First-principles data

r2SCAN run on orthorhombic Mg1 Sn1 Zn1 [Cmc21], Co dopant on a Zn site, 1 out of 8 finished: substitutional energy = 0.27 eV
MACE-MPA-0 (machine-learned potential) run on cubic Fe1 Ge1 [Pm-3m] finished: polycrystalline longitudinal sound velocity = 5.725 km/s, polycrystalline transverse sound velocity = 2.825 km/s, Debye temperature (elastic) = 415.9 K [measured: Fe1 Ge1 (cubic B20, P213): Debye temperature 390 K (single crystal, calorimetric, low-temperature specific heat)]
PBEsol run on hexagonal Co1 Pb3 Zr5 [P63/mcm], Cu dopant on a Co site, 1 out of 4 finished: substitutional energy = 0.16 eV
HSE06 run on hexagonal Ag1 Au3 In3 Pd2 [P-62m], neutral vacant Au site, vs. pure elements, 27 atoms/cell (remark: doubtful: it includes the strain energy of another functional's geometry) finished: E_f = 0.34 eV